1. half-Heusler FeZrTe, at T = 300 K: r2SCAN lattice contribution to the thermal conductivity 22 W/m-K, κ$_L$ (isotopically pure) 24 W/m-K, polycrystalline lattice thermal conductivity (100 nm grain size) 15 W/m-K, phonon thermal diffusivity 11 mm²/s, isochoric volumetric heat capacity 2.08 MJ/(m³ K), heat-capacity-weighted phonon–phonon linewidth in per cent of frequency 0.60
2. TlTbTe$_2$ in R$\bar{3}$m, #166: r2SCAN+rVV10 and r2SCAN electron Fröhlich parameter α$_e$ 1.78, electron polaron stabilization energy 28 meV, hole Fröhlich coupling constant 0.825, hole-polaron binding energy E$_b$ 13 meV, hole-polaron mass m$_{pol}$ 0.23 m₀, mean energy of the longitudinal polar phonons 16 meV
3. Ga$_2$Se$_5$ in C2/m, #12, n-type conduction: HSE06 + spin-orbit coupling S at carrier concentration 1e+18 cm⁻³ and T = 300 K -395 uV/K, S at carrier concentration 1e+19 cm⁻³ and T = 300 K -206 uV/K, S at carrier concentration 1e+20 cm⁻³ and T = 300 K -76 uV/K, S at carrier concentration 1e+21 cm⁻³ and T = 300 K -22 uV/K
4. BiScS$_3$ in R3c, #161: r2SCAN + spin-orbit coupling (remark: The undoped crystal's own electrons and holes change the coefficient by 10 μV/K or more up to 10¹⁸ per cm³ at 900 K, and the second set's often at heavier doping and lower temperature too. Those values hang on the gap, and on giving electrons and holes the same relaxation time. r2SCAN usually makes a gap too narrow. HSE06 gives these bands a gap of 1.61 eV) intrinsic thermopower at 600 K 108 uV/K, intrinsic thermopower at 900 K 133 uV/K
5. Na$_2$BeB$_2$O$_5$ in C2/c, #15: r2SCAN V/N 10.3 Å³/atom; vs experiment: volume = 10.51 Å³/atom (293 K, diffraction)
6. BaAg2SiSeS3 in P1: HSE06 + spin-orbit coupling intrinsic conductivity normalised by the scattering time τ along the axis of highest σ at 900 K 5.8e-05 ×10¹⁸ per Ω m s, undoped electrical conductivity over relaxation time along the second principal axis at 900 K 4.7e-05 ×10¹⁸ per Ω m s, electrical conductivity divided by relaxation time (undoped, third-best conducting axis, 900 K) 3e-05 ×10¹⁸ per Ω m s
7. LiLa$_2$HO$_3$ in Immm, #71: r2SCAN nearest-neighbour bond length d(Li–H) 1.78 Å, nearest-neighbour bond length d(Li–O) 1.89 Å, nearest-neighbour bond length d(La–O) 2.41 Å
8. Pb$_2$VO$_2$F$_5$ in P$\bar{1}$, #2, mobile holes (h⁺): HSE06 + spin-orbit coupling S at carrier concentration 1e+18 cm⁻³ and T = 900 K 754 uV/K, S at carrier concentration 1e+19 cm⁻³ and T = 900 K 556 uV/K, S at carrier concentration 1e+20 cm⁻³ and T = 900 K 357 uV/K, S at carrier concentration 1e+21 cm⁻³ and T = 900 K 160 uV/K
9. ordered CdSn$_{0.5}$Si$_{0.5}$As$_2$ in I$\bar{4}$, #82, mobile holes (h⁺): HSE06 + spin-orbit coupling maximum S²σ/τ at room temperature for abs(S) ≥ 100 μV/K 8.5 ×10¹⁰ W/(m K² s)
10. CaCd$_2$As$_2$ in P$\bar{3}$m1, #164: r2SCAN + spin-orbit coupling (remark: The undoped crystal's own electrons and holes change the coefficient by 10 μV/K or more up to 10¹⁸ per cm³ at 900 K, and the second set's often at heavier doping and lower temperature too. Those values hang on the gap, and on giving electrons and holes the same relaxation time. r2SCAN usually makes a gap too narrow. HSE06 gives these bands a gap of 0.87 eV) intrinsic thermopower at 600 K -394 uV/K, intrinsic thermopower at 900 K -266 uV/K
11. ordered Sr$_{0.25}$Ca$_{0.75}$O in Pm$\bar{3}$m, #221, at T = 300 K: r2SCAN lattice contribution to the thermal conductivity 11 W/m-K, κ$_L$ (isotopically pure) 11 W/m-K, polycrystalline lattice thermal conductivity (100 nm grain size) 5.9 W/m-K, phonon thermal diffusivity 4.5 mm²/s, isochoric volumetric heat capacity 2.43 MJ/(m³ K), heat-capacity-weighted phonon–phonon linewidth in per cent of frequency 3.0
12. ordered In$_{0.5}$Ga$_{0.5}$Cl$_2$ in Pnma, #62: r2SCAN+rVV10 (remark: has imaginary modes) largest imaginary phonon frequency -17 cm-1, maximum phonon wavenumber 396 cm-1, highest LO phonon frequency at Γ 396 cm-1